DFT results

Sc₃GaO₆ in R3̄, lead at the scandium position, 1 in 12 by DSH => computed max. energy gap near E_F 2.719 eV, computed energy gap between occupied and unoccupied states 2.000 eV, M_tot per cell 1 Bohr magnetons, largest atomic spin magnetic moment 0.218 Bohr magnetons
ordered GaP₀.₈Sb₀.₂ in Cm by mBEEF (remark: doubtful) => direction-averaged hole mass m_h (harmonic mean) 0.301 mₑ
NbCo2Te3 in P21/m, neutral Co interstitial, 24-atom cell, from the pure elements by MACE-MPA-0 (machine-learned potential) (remark: doubtful: it includes the strain energy of another functional's geometry) => formation energy E_f 0.7 eV
KTaO₃ in R3̄, (112̄0) face, 10.9 Å film by HSE06 hybrid DFT => computed direct band gap 6.010 eV; vs measured: bulk KTaO3 (Pm-3m): smallest direct gap = 4.15 eV (295 K, spectroscopic ellipsometry)
Ni₂Cu₃Al₃ in P6̄2m, (101̄0) face, 16.8 Å film by HSE06 hybrid DFT => computed VBM–CBM gap 0.0 eV
ThAsS in P4/nmm, (101) surface, 10.7 Å film by r2SCAN+D4 (remark: doubtful) => density of states within about 0.2 eV of the Fermi energy 0.260 states/eV per atom
ordered Cs₀.₅Rb₁.₅KAs in P3m1 by r2SCAN meta-GGA => lattice parameter a 5.905 Å, c-axis length 11.06 Å
LaRhPdGa₂ in P4/nmm, (1 0 0) face, 6.5 Å film by r2SCAN meta-GGA => mean nearest-neighbor separation 2.570 Å, separation of the film's two opposite outermost atomic planes 4.896 Å, shortest nearest-neighbor distance 2.406 Å